TiNbRu4Al2 (space group R-3m), zinc-on-aluminum substitution, 1 out of 8 by r2SCAN => length of lattice vector a 4.316 angstrom, cell parameter along the c axis 21.13 angstrom, avg. dopant–NN distance (8 neighbors) 2.661 angstrom, volumetric strain based on volume per atom -0.011 %
orthorhombic PtSi (space group Pnma), Zn substituting for Pt, 1 in 16 by PBE => length of lattice vector a 5.643 angstrom, lattice parameter b 3.640 angstrom, cell parameter along the c axis 5.993 angstrom, avg. dopant–NN distance (10 neighbors) 2.685 angstrom, volumetric strain based on volume per atom 0.137 %
Zr3WTiC5 (space group R3m) by r2SCAN => length of lattice vector a 3.223 angstrom, cell parameter along the c axis 39.52 angstrom
SnSi3CGe3 (space group Cm), In substituting for Sn, 1 in 4 by PBE => length of lattice vector a 7.779 angstrom, lattice parameter b 7.576 angstrom, cell parameter along the c axis 6.607 angstrom, average distance from the dopant atom to the nearest neighboring atom 2.280 angstrom, volumetric strain based on volume per atom -0.165 %
Ga6PAs3Sb2 (space group Pmm2) by PBE => length of lattice vector a 4.151 angstrom, lattice parameter b 4.153 angstrom, cell parameter along the c axis 17.56 angstrom
InGaS2, lead-on-gallium substitution in a sheet, 1 out of 9 by r2SCAN => length of lattice vector a 3.771 angstrom, vertical distance between the top and bottom atoms 5.184 angstrom, avg. dopant–NN distance (4 neighbors) 2.816 angstrom, ΔA_atom/A_atom 2.188 %
WSSe, 2D sheet by PBEsol => length of lattice vector a 3.208 angstrom, lattice parameter b 5.548 angstrom, vertical distance between the top and bottom atoms 3.381 angstrom
TaZrCN (space group P4/mmm), S substituting for N, 1 in 8 by PBEsol => length of lattice vector a 3.205 angstrom, cell parameter along the c axis 4.565 angstrom, avg. dopant–NN distance (6 neighbors) 2.439 angstrom, volumetric strain based on volume per atom 2.930 %
InAlAs2 (space group P3m1) by r2SCAN => length of lattice vector a 4.151 angstrom, cell parameter along the c axis 6.848 angstrom, volumetric mass density 4.739 g/cm^3, mean distance to the closest neighbouring atom 2.505 angstrom, minimum distance between any two atoms 2.456 angstrom
tungsten, substitutional silver, 1 out of 32 by PBEsol => length of lattice vector a 3.157 angstrom, avg. dopant–NN distance (8 neighbors) 2.775 angstrom, volumetric strain based on volume per atom 0.199 %
Sb4Se3Te3 (space group Pm) by PBE+D3(BJ) => length of lattice vector a 11.66 angstrom, lattice parameter b 4.113 angstrom, cell parameter along the c axis 12.30 angstrom, volumetric mass density 6.233 g/cm^3, mean distance to the closest neighbouring atom 2.771 angstrom, cell angle beta (conventional cell) 90.07 deg
BaSrCa2Sn2 (space group Pmn2_1) by PBEsol => length of lattice vector a 5.186 angstrom, lattice parameter b 8.525 angstrom, cell parameter along the c axis 9.556 angstrom
YCo2B2 (space group I4/mmm), manganese-on-cobalt substitution, 1 out of 10 by PBEsol => length of lattice vector a 3.537 angstrom, cell parameter along the c axis 9.230 angstrom, avg. dopant–NN distance (4 neighbors) 1.979 angstrom, volumetric strain based on volume per atom 1.066 %
InGa3Se4 (space group P3m1), Cd substituting for In, 1 in 4 by PBE+D3(BJ) => length of lattice vector a 3.836 angstrom, cell parameter along the c axis 15.96 angstrom, avg. dopant–NN distance (4 neighbors) 2.615 angstrom, volumetric strain based on volume per atom -1.153 %
Si2GeSn (space group P-4m2), magnesium-on-tin substitution, doped with 25% magnesium and biaxially strained by +2% in the (001) plane by PBEsol => length of lattice vector a 4.156 angstrom, cell parameter along the c axis 5.741 angstrom, avg. dopant–NN distance (4 neighbors) 2.590 angstrom, volumetric strain based on volume per atom 0.814 %
VSnTe4 (space group P2/m) by rVV10 => length of lattice vector a 6.233 angstrom, lattice parameter b 3.870 angstrom, cell parameter along the c axis 7.531 angstrom
HgTe (space group F-43m), Bi substituting for Te, 6.25% Bi by PBE => length of lattice vector a 6.664 angstrom, avg. dopant–NN distance (4 neighbors) 2.862 angstrom, volumetric strain based on volume per atom 0.316 %
manganese thiogallate, bismuth-on-manganese substitution in a sheet, 1 out of 4 by PBE => length of lattice vector a 3.750 angstrom, vertical distance between the top and bottom atoms 9.679 angstrom, avg. dopant–NN distance (4 neighbors) 2.669 angstrom, ΔA_atom/A_atom 0.951 %
Y2Se2HI (space group Pmm2) by PBEsol => length of lattice vector a 3.762 angstrom, lattice parameter b 3.873 angstrom, cell parameter along the c axis 9.579 angstrom
LaCu2Sn2 (space group P4/nmm) by PBEsol => length of lattice vector a 4.451 angstrom, cell parameter along the c axis 10.53 angstrom, volumetric mass density 8.018 g/cm^3, mean distance to the closest neighbouring atom 2.728 angstrom, minimum distance between any two atoms 2.523 angstrom; vs measured: a = 4.464, c = 10.509 Å (diffraction)
In2Al2N3P (space group Cm) by PBEsol => length of lattice vector a 12.70 angstrom, lattice parameter b 3.501 angstrom, cell parameter along the c axis 6.019 angstrom, volumetric mass density 4.925 g/cm^3, mean distance to the closest neighbouring atom 2.019 angstrom, cell angle beta (conventional cell) 116.0 deg
trigonal tellurium (space group P3_121) by PBE (remark: doubtful) => length of lattice vector a 4.478 angstrom, mean distance to the closest neighbouring atom 2.914 angstrom, minimum distance between any two atoms 2.914 angstrom; vs measured: a = 4.457, c = 5.929 Å (hexagonal (A8), 293 K)
TiNbC2 (space group R-3m) by r2SCAN => length of lattice vector a 3.121 angstrom, cell parameter along the c axis 15.25 angstrom
TaPbSe2 (space group P-6m2) by PBE => length of lattice vector a 3.481 angstrom, cell parameter along the c axis 9.507 angstrom, volumetric mass density 9.089 g/cm^3, mean distance to the closest neighbouring atom 2.729 angstrom, minimum distance between any two atoms 2.609 angstrom; vs measured: a = 3.45, c = 9.35 Å (alpha phase, hexagonal, X-ray diffraction)
CuAu-I ordered InGaAs2 by PBE => length of lattice vector a 4.213 angstrom, cell parameter along the c axis 6.001 angstrom
CuInSSe (space group P3m1), lead-on-indium substitution, 1 out of 9 by PBE => length of lattice vector a 4.075 angstrom, cell parameter along the c axis 6.647 angstrom, avg. dopant–NN distance (4 neighbors) 2.905 angstrom, volumetric strain based on volume per atom 1.079 %
YRu2Si2 (space group I4/mmm), aluminum-on-silicon substitution, 1 out of 10 by r2SCAN => length of lattice vector a 4.190 angstrom, cell parameter along the c axis 9.527 angstrom, avg. dopant–NN distance (5 neighbors) 2.463 angstrom, volumetric strain based on volume per atom 0.981 %
strontium hydride (space group Fm-3m) by r2SCAN => length of lattice vector a 5.860 angstrom, volumetric mass density 2.959 g/cm^3, mean distance to the closest neighbouring atom 2.537 angstrom, mean separation ⟨d⟩ between hydrogen and its 4 closest neighbors 2.537 angstrom; vs measured: SrH2 (orthorhombic, Pnma): density = 3.26 g/cm³
TaSbO5 (space group Pm), vanadium-on-antimony substitution, 1 out of 4 by PBE => length of lattice vector a 3.864 angstrom, lattice parameter b 3.842 angstrom, cell parameter along the c axis 6.819 angstrom, avg. dopant–NN distance (6 neighbors) 1.978 angstrom, volumetric strain based on volume per atom -1.516 %
Hf2ZrS6, 2D sheet by PBEsol => length of lattice vector a 3.610 angstrom, lattice parameter b 9.531 angstrom, mean distance to the closest neighbouring atom 2.528 angstrom, vertical distance between the top and bottom atoms 2.898 angstrom, mean separation ⟨d⟩ between sulfur and its 3 closest neighbors 2.535 angstrom
Sc3In2N5 (space group C2/m) by PBE => length of lattice vector a 10.77 angstrom, lattice parameter b 3.255 angstrom, cell parameter along the c axis 7.924 angstrom
MgZn2Te3 (space group P3m1), antimony-on-magnesium substitution, 1 out of 4 by r2SCAN => length of lattice vector a 4.404 angstrom, cell parameter along the c axis 11.09 angstrom, avg. dopant–NN distance (4 neighbors) 3.065 angstrom, volumetric strain based on volume per atom 2.744 %